tetragonal sodium strontium arsenide NaSrAs (space group P4/nmm)
functional: r2SCAN
average volume per atom: 27.4 A^3/atom
experiment: NaSrAs (P-62m): volume 27.04 Å³/atom (diffraction)